Computed values

Compound & Symmetry & System & Method & Remark & Result & lab value \\
\hline
C11b molybdenum digermanide & - & ε$_{biax}$ = +2.4% in the (100) plane & PET-OMat-S (machine-learned potential) & - & volume 15.9 Å³ per atom & unstrained MoGe2 (Pnma): volume 15.65 Å³/atom (diffraction) \\
intermetallic Pt$_{2}$Al$_{3}$ & P6$_{3}$/mmc & - & LDA & - & density of electronic states g(E) within roughly 0.2 eV on either side of the Fermi level 0.409 states/eV per atom & - \\
BNb$_{2}$S & P6$_{3}$/mmc & - & PBEsol & - & enthalpy of formation -0.98 eV atom⁻¹ & - \\
intermetallic MnFe$_{4}$ & C2/m & - & MACE-MPA-0 (machine-learned potential) & - & min. optical phonon freq. at Γ (imag. as negative) 121.7 cm^-1 & - \\
Mn$_{6}$GaGe (manganese gallium germanide) & P4/mmm & - & PBEsol & not the ground state & Hill shear modulus 62.22 GPa; polycrystalline Young's modulus (Hill) 169.8 GPa; elastic stiffness coefficient c$_{11}$ 260.9 GPa; elastic stiffness coefficient c$_{12}$ 163.9 GPa; elastic stiffness coefficient c$_{13}$ 201.7 GPa; elastic stiffness coefficient c$_{33}$ 219.9 GPa & - \\
intermetallic LaHf & Pm$\bar{3}$m & - & r²SCAN & - & volume 28.0 Å³ per atom & - \\
Hf$_{2}$S$_{5}$SeTi & Cm & - & TM & - & hole eff. mass (directional harmonic avg.) 0.295 m_0 & - \\
C$_{6}$F$_{4}$I$_{2}$ & P2$_{1}$/c & - & LDA & - & calculated E$_{g}$^dir 2.657 eV & - \\